crystal & space group & theory & result & measured \\
\hline
HfCoNiSn & F-43m & r2SCAN & DOS at the Fermi level 0.40 per eV per atom & - \\
La2CoC4 & Ibam & r2SCAN & La 5d PDOS per atom integrated over occupied states 1.8; occupied La 5d band centre relative to EF -3.31 eV; La 4f PDOS per atom integrated over occupied states 0.2; occupied La 4f band centre relative to EF -2.44 eV; Co 3d PDOS per atom integrated over occupied states 7.7; occupied Co 3d band centre relative to EF -2.17 eV & - \\
SmCuSi & P6_3/mmc, No. 194 & r2SCAN & volume 19.6 A^3/atom & volume = 19.39 Å³/atom (diffraction) \\
Sr6YGa(BO3)6 & R-3 & r2SCAN shifted to the HSE06 gap & long-wavelength refractive index 1.72; optical dielectric constant 2.96; refractive index at 589 nm 1.74; static electronic birefringence 0.008; birefringence at 589 nm 0.009; V-number 65 & - \\
Y12Fe2In3 & I4/mmm, No. 139 & r2SCAN & In 5p PDOS per atom integrated over occupied states 2.7; occupied In 5p band centre relative to EF -1.70 eV & - \\
VRe2O9 & Cmc2_1, No. 36 & r2SCAN+U+rVV10 & TMF 27 K; Weiss constant θ -26 K; bandwidth of the spin-wave dispersion 14 meV; spin-wave velocity vsw (maximum) 12 km s⁻¹ & - \\
KAuPuSe3 & Cmcm, No. 63 & r2SCAN+rVV10 & net spin moment 0.00 Bohr magnetons per atom & - \\
EuMn2O3 & P-3m1 & r2SCAN+U & ε″ (interband, 3 eV) 1.6; ε″ (interband, 5 eV) 2.3 & - \\
Tl3AcSb2Te6 & C2/m & r2SCAN+rVV10 & minimum Sb–Te interatomic distance 3.08 Å; minimum Ac–Te interatomic distance 3.29 Å; minimum Tl–Te interatomic distance 3.32 Å & - \\
Ca3Pd20Si6 & Fm-3m & r2SCAN & Pd 4d PDOS per atom integrated over occupied states 9.4; occupied Pd 4d band centre relative to EF -3.12 eV; Si 3p PDOS per atom integrated over occupied states 2.8; occupied Si 3p band centre relative to EF -4.36 eV & - \\
Y8RhGe3Te4 & R-3m, No. 166 & r2SCAN+rVV10 & Y 4d PDOS per atom integrated over occupied states 1.9; occupied Y 4d band centre relative to EF -2.70 eV; Rh 4d PDOS per atom integrated over occupied states 8.5; occupied Rh 4d band centre relative to EF -2.48 eV; Ge 4s PDOS per atom integrated over occupied states 1.4; occupied Ge 4s band centre relative to EF -8.16 eV & - \\
RaAt2 & Fm-3m, No. 225 & r2SCAN+rVV10 shifted to the HSE06 gap & long-wavelength refractive index 2.03; optical dielectric constant 4.14; refractive index at 589 nm 2.12; V-number 17; photon energy hν at the 1 per micron onset of direct absorption 3.76 eV; computed onset–gap separation (E_onset − E_gap) 0.34 eV & - \\